DFT results

| crystal | space group | system | functional | result | observed |
|---|---|---|---|---|---|
| Tl₂ICl | Amm2 | -0.5% biaxial strain in the (001) plane | rVV10 | unit-cell parameter a 5.015 Å; b-axis length 4.517 Å; length of lattice vector c 12.55 Å; mass per unit volume 6.674 g/cm3; mean nearest-neighbour (NN) spacing 3.165 Å; smallest first-neighbour distance of thallium 3.026 Å | - |
| La₂Zr₂O₅Te₂ | I4/mmm | at 6 GPa | HSE06 hybrid DFT | unit-cell parameter a 4.066 Å; length of lattice vector c 25.41 Å; mass per unit volume 6.288 g/cm3; mean nearest-neighbour (NN) spacing 2.322 Å | - |
| Ca₃WO₆ | P2₁/c | -1.2% biaxial strain in the (100) plane | HSE06 hybrid DFT | unit-cell parameter a 5.555 Å; b-axis length 5.738 Å; length of lattice vector c 9.595 Å; mass per unit volume 5.245 g/cm3; mean nearest-neighbour (NN) spacing 2.026 Å; smallest first-neighbour distance of calcium 2.252 Å | Ca3WO6 (P21/c): a = 5.54, b = 5.79 Å (powder XRD, on the paper's own axes) |
| TiPtS₂Se₂ | P3̄m1 | at 1.5 GPa | r2SCAN+D3(BJ) | unit-cell parameter a 3.526 Å; length of lattice vector c 10.88 Å; mass per unit volume 6.594 g/cm3; mean nearest-neighbour (NN) spacing 2.459 Å; smallest first-neighbour distance of selenium 2.539 Å; longest Se–neighbour distance in the first coordination sphere 2.539 Å | - |
| Rb₂TiCl₄Br₂ | I4/mmm | - | r2SCAN meta-GGA | unit-cell parameter a 7.216 Å; length of lattice vector c 10.23 Å; mass per unit volume 3.244 g/cm3; mean nearest-neighbour (NN) spacing 2.667 Å | - |
| Mg₃VO₄ | P2/c | -3.6% biaxial strain in the (100) plane | HSE06 hybrid DFT | unit-cell parameter a 5.260 Å; b-axis length 5.769 Å; length of lattice vector c 4.966 Å; mass per unit volume 4.362 g/cm3; mean nearest-neighbour (NN) spacing 2.051 Å; smallest first-neighbour distance of magnesium 2.030 Å | - |
| 2H-WTe₂ | - | -0.8% uniaxial strain along [0001] | r2SCAN+rVV10 | unit-cell parameter a 3.541 Å; length of lattice vector c 14.10 Å; mass per unit volume 9.523 g/cm3; mean nearest-neighbour (NN) spacing 2.722 Å; smallest first-neighbour distance of tellurium 2.722 Å; longest Te–neighbour distance in the first coordination sphere 2.722 Å | unstrained WTe2 (orthorhombic, Pmn21): density = 9.43 g/cm³ (298 K) |
| LiGaO₂ | I4̄2d | - | r2SCAN meta-GGA | unit-cell parameter a 4.448 Å; length of lattice vector c 8.698 Å; mass per unit volume 4.195 g/cm3; mean nearest-neighbour (NN) spacing 1.886 Å | LiGaO2 (orthorhombic, Pna21): density = 4.175 g/cm³ |